Computed values

Calculations on rhombohedral dibismuth tritelluride (space group R-3m) with revPBE+D3 yield a modulus of elasticity in shear (isotropic) of 26.1 GPa, an isotropic Young's modulus of 64.7 GPa, an effective isotropic Poisson ratio of 0.240, a C11 of 79.9 GPa, a C12 of 17.9 GPa and a C13 of 30.5 GPa. As measured, Bi2Te3 (R-3m) has a shear modulus of 18 GPa (polycrystal, 300 K, resonant ultrasound), a Young's modulus of 32.4 GPa (single crystal, bulk, nanoindentation), a C11 of 68.47 GPa (single crystal, 300 K, sound velocity), a C12 of 21.77 GPa (single crystal, 300 K) and a C13 of 27 GPa (280 K, ultrasound).

Calculations on thortveitite-type dimanganese diphosphate (space group C2/m) with revPBE+D3 (remark: D3 may have made this false) yield a cell volume per atom of 11.5 Å^3/atom. As measured, Mn2P2O7 (C2/m) has a volume of 11.45 Å³/atom (diffraction).

With r²SCAN+rVV10, we obtain for CeRu2Si2 (space group I4/mmm) a magnetization M of 0.19 μB/atom.

Calculations on barium magnesium tantalum oxide (space group P-3m1) with LDA yield a static dielectric constant ε0 of 28.2. In the lab, it shows a static permittivity of 25 (ceramic, at 10.5 GHz).

Calculations on cubic scandium sesquioxide with r²SCAN0 yield a C33 of 305 GPa, a C44 of 99.8 GPa and a C66 of 99.8 GPa.

With r²SCANh, we obtain for CaFe4Sb12 skutterudite a local spin moment on Fe of 1.93 Bohr magnetons.

Calculations on Tl4Nb2S11 (space group P-1) (cell and ions relaxed in r2SCAN+rVV10) with HSE06 yield a calculated direct gap Eg^dir of 1.89 eV.

Calculations on HfRh3 (space group Pm-3m) with OFR2 yield a unit-cell edge length a of 3.898 Å. Experimentally, it has a = 3.916 Å (Cu3Au type).

With vdW-DF3-opt2, we obtain for MgS (space group F-43m) a cell volume per atom of 22.7 Å^3/atom. In experiments on MgS (Fm-3m), the volume is 17.61 Å³/atom (diffraction).

With r2SCAN, we obtain for Y5Pb3 (space group P63/mcm) a magnetization M of 0.05 μB/atom.

Calculations on rock-salt ytterbium(II) sulfide with HSE06+D3 yield a modulus of elasticity in shear (isotropic) of 51.1 GPa, an isotropic Young's modulus of 121 GPa, an effective isotropic Poisson ratio of 0.187, a C11 of 173 GPa, a C12 of 10.3 GPa and a C13 of 10.3 GPa.

Calculations on LBO (LiB3O5) (space group Pna21) with HSE06+D3 yield a calculated direct gap Eg^dir of 8.42 eV. Experiment gives LiB3O5 (Pna21) a band gap of 7.75 eV (298 K, direct).